First-principles data

Crystal; Symmetry; Case; Theory; Remark; Result; expt.
Ga2BeBr4; P212121; -; r2SCAN+rVV10; -; formation energy -0.77 eV per atom; -
Cu3Au-type Ir3Ta; -; (111) surface; DFT (PBE); -; surface energy 2.67 J/m²; -
PtMg2Ca; Cmcm; -; DFT (r2SCAN); -; net magnetic moment 0.00 μB per atom; -
Pb2Pd; I4/mcm; -; DFT (r2SCAN); -; volume 23.7 Å³ per atom; volume = 22.95 Å³/atom (diffraction)
WS2 doped to 10^20.17 cm⁻³ with niobium, grown at 1050 °C in 10^−3.5 bar of hydrogen with the anion chemical potential a fraction 0.6 of the way from the anion-poor to the anion-rich limit, and subsequently annealed at 600 °C; -; -; our DFT code (r2SCAN); hydrogen from H2 or its compound with the anion, whichever gives it the lower chemical potential; "log10 of the holes per cm³ 20.17; acceptor level 0.110 eV; log10 of the solubility per cm³ 20.72; supersaturation -0.363 eV"; -
cubic ScF3; -; -; DFT (r2SCAN); -; bulk modulus 99 GPa; bulk modulus = 61 GPa (290 K, neutron powder diffraction)
AuSbTe4; P2/m; -; r2SCAN+rVV10; -; "density 7.43 g/cm³; energy above competing phases 40 meV/atom; cohesive energy 2.82 eV/atom; states at Fermi level 0.28 per eV per atom"; -
Rh3LaB2; P6/mmm; (11-21) surface; DFT (PBE); -; surface energy 1.52 J/m²; -
Au2RbGe2; Cmcm; -; DFT (PBE); -; "density 7.45 g/cm³; energy above competing phases 41 meV/atom; cohesive energy 3.05 eV/atom; states at Fermi level 0.28 per eV per atom"; -
Cu on Pd(100) at −2% strain, at 289 K and 0.001 ML/s; -; -; PBE hop and exchange barriers with kinetic Monte Carlo; -; atoms swapped into the seed 0.0 %; -
CsI2Br; Pnma; -; r2SCAN+rVV10; -; net magnetic moment 0.00 μB per atom; -
GaP (dopant: Zn, doping density: 10^18.5/cm³, growth: 1000 °C at anion share 0.7); -; -; VASP (PBEsol with hybrid band edges); -; "log10 of the holes per cm³ 18.33; log10 of the solubility per cm³ 19.54; supersaturation -0.487 eV"; -